| Formula | Space group | System | Functional | Remark | Result | lab value |
|---|---|---|---|---|---|---|
| FeCoB | Fmmm, No. 69 | - | PBE | - | a-axis length 4.191 angstrom; cell parameter along the b axis 7.057 angstrom; lattice parameter c 7.184 angstrom; ρ<sub>calc</sub> 7.852 g/cm3; mean nearest-neighbor separation 2.132 angstrom | - |
| TaIrCo<sub>2</sub> | P4/mmm, No. 123 | +3.38% shear strain between [110] and [001] | PBE | without LO-TO splitting | top zone-centre optical mode 247 1/cm | - |
| Ge<sub>2</sub>Ga<sub>2</sub>O<sub>5</sub> | P-3m1, No. 164 | - | rev-vdW-DF2 | - | a-axis length 3.104 angstrom; lattice parameter c 12.83 angstrom; ρ<sub>calc</sub> 5.659 g/cm3; mean nearest-neighbor separation 2.133 angstrom | - |
| Ge<sub>8</sub>SSe<sub>7</sub> | Cm, No. 8 | +1.6% biaxial strain in the (001) plane | rev-vdW-DF2 | doubtful | hole effective mass (harmonic mean over directions) 0.431 mₑ | - |
| antimony(III) iodide | - | 2D slab | PBE | - | a-axis length 7.659 angstrom; mean nearest-neighbor separation 3.058 angstrom; thickness t measured between outermost atomic centres 3.578 angstrom | - |
| Pb<sub>2</sub>SbTaO<sub>6</sub> | Fm-3m, No. 225 | - | SevenNet-l3i5 (machine-learned potential) | - | volume per atom 15 Å³ per atom | - |
| Sn<sub>4</sub>Se<sub>5</sub>S<sub>3</sub> | Cm, No. 8 | - | PBE+D3(BJ) | doubtful | m<sub>e</sub>* 0.41 mₑ | - |
| HfZrNbN3 | P-3m1 | P-3m1 order with 33% unlike pairs | optB86b-vdW | doubtful: it includes the strain energy of another functional's geometry | E<sub>form</sub> -1.7 eV/atom | - |
| CoAuIn<sub>4</sub> | R-3m, No. 166 | - | PBE | - | near-Fermi-level density of states (DOS, window half-width ≈ 0.2 eV) 0.601 states/eV per atom | - |
| BaSnGe<sub>3</sub>O<sub>9</sub> | P-6c2, No. 188 | +2.4% biaxial strain in the (10-10) plane | PBEsol | - | volume per atom 16 Å³ per atom | unstrained BaSnGe3O9 (P-6c2): volume 15.04 Å³/atom (diffraction) |
| Al<sub>2</sub>SeS | - | 2D slab, +3% biaxial strain in its plane | PBEsol | doubtful | hole effective mass (harmonic mean over directions) 2.674 mₑ | - |
| Mn4Se3Te | Pmm2 | - | LDA | - | net magnetic moment μ 0.0 Bohr magnetons per atom | - |
| ZnLu<sub>2</sub>O<sub>4</sub> | I4/mmm, No. 139 | - | revPBE+D3(BJ) | doubtful: it includes the strain energy of another functional's geometry | E<sub>form</sub> -2.5 eV/atom | - |
| gamma-TiCu | P4/nmm, No. 129 | - | LDA | - | lowest zone-centre optic mode frequency (negative when imaginary) 194.8 1/cm | - |
| Mg4CBr4 | I4/mmm | at 3 GPa | PBE+D3 | - | volume per atom 19 Å³ per atom | - |
| Ti<sub>2</sub>NbVN<sub>4</sub> | C2/m, No. 12 | +3.6% biaxial strain in the (001) plane | GFN1-xTB (tight binding) | - | strain energy 29.16 meV per atom; mean biaxial stress (tension positive) 13.85 GPa | - |
| hexagonal lanthanum sesquioxide | - | +0.75% biaxial strain in the (0001) plane | LDA | - | calculated direct band gap 3.820 eV | La2O3 (C-form, Ia-3): optical gap 5.6 eV (film, onset of strong absorption, UV absorption edge) |
| pyrite-type HAlO<sub>2</sub> | - | - | r²SCAN | - | a-axis length 4.755 angstrom; ρ<sub>calc</sub> 3.705 g/cm3; mean nearest-neighbor separation 1.373 angstrom; minimum first-shell distance around O 1.180 angstrom; maximum first-shell bond length around oxygen 1.180 angstrom | HAlO2 (diaspore, Pnma): density 3.378 g/cm³ (298 K, X-ray density) |
| Zr4GeO10 | Immm | - | r²SCAN | doubtful | m<sub>e</sub>* 1.12 mₑ | - |
| CrSbS3 | - | sheet | LDA | - | near-Fermi-level density of states (DOS, window half-width ≈ 0.2 eV) 0.488 states/eV per atom; spin polarisation near the Fermi level 66.18 %; maximum local spin moment 2.413 μB | - |
| Ge<sub>4</sub>TeS<sub>3</sub>Se<sub>4</sub> | P3m1, No. 156 | on the lattice of Pt4TeS3Se4 | PBEsol | - | calculated band-gap energy 0.0 eV | - |
| HfTi<sub>3</sub>N<sub>4</sub> | R-3m, No. 166 | - | PBE | - | near-Fermi-level density of states (DOS, window half-width ≈ 0.2 eV) 0.393 states/eV per atom | - |
| Co<sub>2</sub>PAs | Pmc2<sub>1</sub>, No. 26 | -2.4% biaxial strain in the (001) plane | PBEsol | - | volume per atom 12 Å³ per atom | - |
| SnSi2CGe2 | Imm2 | +4.5% shear strain between [001] and [100] | rSCAN | - | calculated band-gap energy 0.0 eV | - |
| dicesium sodium yttrium hexachloride | Fm-3m, No. 225 | - | PBEsol | - | ρ<sub>calc</sub> 3.256 g/cm3; mean nearest-neighbor separation 2.845 angstrom; a-axis length 10.64 angstrom; Y-site bond length averaged over the 6 nearest neighbours 2.600 angstrom | a = 10.732 Å (X-ray powder diffraction) |
| rutile hafnium(IV) oxide | - | - | MACE-MPA-0 (machine-learned potential) | - | elastic stiffness coefficient c<sub>44</sub> 108.3 GPa; Voigt-Reuss-Hill Poisson ratio ν<sub>VRH</sub> 0.289; longitudinal wave velocity of the polycrystalline aggregate 6.175 km s⁻¹; S-wave velocity of the polycrystalline material 3.362 km s⁻¹; elastic-constant Debye temperature T<sub>D</sub> 478.1 K | HfO2 (P21/c): Debye temperature 484 K (polycrystal, from elastic constants, from sonic-resonance elastic moduli); HfO2 (phase not stated): Poisson's ratio 0.25 (bulk value) |
| indium(II) sulfide | R3m, No. 160 | - | PET-OMat-S+D3(BJ) (machine-learned potential) | - | lowest zone-centre optic mode frequency (negative when imaginary) 44.26 1/cm | - |
| K<sub>3</sub>RbSeTe<sub>4</sub> | Imm2, No. 44 | - | PBE | - | E<sub>form</sub> -0.6 eV/atom | - |
| Cu<sub>2</sub>ScGaO<sub>4</sub> | P-3m1, No. 164 | - | r²SCAN | - | elastic stiffness coefficient c<sub>33</sub> 447.9 GPa; elastic stiffness coefficient c<sub>44</sub> 24.84 GPa; Voigt-Reuss-Hill Poisson ratio ν<sub>VRH</sub> 0.349; longitudinal wave velocity of the polycrystalline aggregate 6.582 km s⁻¹; S-wave velocity of the polycrystalline material 3.170 km s⁻¹; elastic-constant Debye temperature T<sub>D</sub> 464.6 K | - |
| Sn<sub>2</sub>ZrTiO<sub>6</sub> | Pmm2, No. 25 | +2% uniaxial strain along [001] | MACE-MPA-0 (machine-learned potential) | - | strain energy 0.523 meV per atom; uniaxial stress (tension positive) 0.592 GPa | - |
| epsilon-Cu<sub>3</sub>Sn | Pmmn, No. 59 | -1% uniaxial strain along [001] | PBEsol | - | near-Fermi-level density of states (DOS, window half-width ≈ 0.2 eV) 0.266 states/eV per atom; strain energy 0.458 meV per atom; uniaxial stress (tension positive) -0.974 GPa | - |
| TaW | R-3m, No. 166 | - | LDA (VWN) | - | near-Fermi-level density of states (DOS, window half-width ≈ 0.2 eV) 1.148 states/eV per atom; ⟨v<sub>F</sub>⟩ 4.945 10⁵ m/s | - |